PET-OMAD-S (machine-learned potential) run on trigonal ordered Ga0.5Al0.5N [P3m1, trigonal], P3m1 order with 50% unlike pairs finished: energy per atom referenced to the P3m1-ordered phase with 25% unlike pairs = -0.060 meV atom⁻¹
r2SCAN+rVV10 run on orthorhombic AgNCO [Cmcm, orthorhombic] finished: bulk modulus K = 28 GPa
r2SCAN+D3(BJ) run on monoclinic C2H9N4O4P [Cc, monoclinic] (remark: doubtful: the cell isn't fully relaxed) finished: average volume per atom = 8.8 A^3/atom; vs experiment: volume 9.31 Å³/atom (293 K, diffraction)
WC run on Zn2LaSi2 [P4/mmm] finished: mean density of states in a window of roughly ±0.2 eV centred on E_F = 0.331 states/eV per atom
r2SCAN+D3(BJ) run on rhombohedral PtN2O2 [R-3m, rhombohedral], +2.4% uniaxial strain along [1-100] finished: average volume per atom = 13.6 A^3/atom
DFT-PBEsol run on pyrochlore-type Sc2Si2O7, +2.25% shear strain between [001] and [110] (remark: doubtful) finished: conduction-band effective mass = 1.81 m0
DFT-PBEsol run on orthorhombic SrSn3Ti4O12 [Amm2, orthorhombic], -1.5% uniaxial strain along [010] (remark: doubtful) finished: directionally averaged hole effective mass (harmonic mean) = 0.770 m0
DFT (r2SCAN) run on tetragonal Mo6Al2C [I4/mmm, tetragonal] (remark: doubtful: it includes the strain energy of another functional's geometry) finished: ΔH_f = -0.01 eV per atom
HSE06+BSE run on delafossite AgAlO2 [R-3m], +1.5% uniaxial strain along [11-20] finished: median optical transition energy E_med = 5.312 eV
hybrid DFT (HSE06) run on rhombohedral Au6In5Bi [R32, rhombohedral], +4.5% uniaxial strain along [1-100], other dimensions held finished: calculated E_g = 0.00 eV
DFT-PBEsol run on Pb2Pt2SSe3 [P4mm] finished: ΔH_f = -0.28 eV per atom
TM run on tetragonal Pt12In2AlGa [I4/mmm, tetragonal] finished: mean density of states in a window of roughly ±0.4 eV centred on E_F = 0.622 states/eV per atom